DFT results

crystal	space group	case	functional	remark	result	observed
ordered PtSe0.25S1.75	-	ultrathin sheet, biaxial in-plane strain ε = +2%	GLLB-SC	-	directionally averaged hole effective mass (harmonic mean) 1.534 m₀	-
Zr3CN	R3c	+1.2% biaxial strain in the (0001) plane	PET-OMat-S (machine-learned potential)	-	energy relative to the unstrained structure 4.430 meV/atom; average in-plane stress (tensile positive) 3.920 GPa	-
wurtzite BP	-	+1.5% strain applied along the [11-20] axis	DFT-PBE	-	cell volume per atom 11.9 A^3/atom	unstrained BP (F-43m): volume 11.77 Å³/atom (diffraction)
gallium aluminum nitride Ga2AlN3	#156	under 12 GPa	DFT-PBEsol	-	change in cell volume -5.375 %	-
cesium thallium bismuth bromide Cs2TlBiBr6	#225	-	HSE06@PBE	-	calculated energy gap 2.23 eV	-
zinc selenide ZnSe	#129	-	rev-vdW-DF2	-	cell volume per atom 22.5 A^3/atom	ZnSe (F-43m): volume 22.76 Å³/atom (diffraction)
AgCd2CCl	#25	Pmm2 ordering	PBE+D3(BJ)	-	calculated energy gap 0.74 eV	-
CuO	P42/mmc	+4.5% shear strain between [110] and [001]	WC	-	calculated energy gap 0.00 eV	-
IrNiGeSi	Pmc21	-	DFT-r2SCAN	-	a 3.416 Å; lattice parameter b 5.971 Å; c lattice constant 5.409 Å; density 10.58 g/cc; mean nearest-neighbour (NN) spacing 2.364 Å; minimum distance from Ge to its nearest neighbors 2.356 Å	-
Mo3ReS5Se3	#156	(0001) plane strained biaxially by +1.6%	optB88-vdW	-	calculated energy gap 0.00 eV	-
Fe-Co-Ni compound Fe2Co3Ni3	#115	-	PET-OMat-S (machine-learned potential)	without LO-TO splitting	maximum zone-center phonon frequency (no LO-TO splitting) 274 cm^-1	-
Na-Pb compound Na9Pb4	#63	-	r2SCAN+rVV10	-	mean density of states in a window of roughly ±0.4 eV centred on EF 0.269 states/eV per atom	-